Q: What does PBE give for inverse perovskite Sc3InC?
A: The lattice constant a is 4.557 angstrom, the density is 4.593 g/cm^3, the mean nearest-neighbour distance is 2.467 angstrom and the mean separation ⟨d⟩ between indium and its 12 closest neighbors is 3.222 angstrom.
Experiment gives it a = 4.54 Å (powder).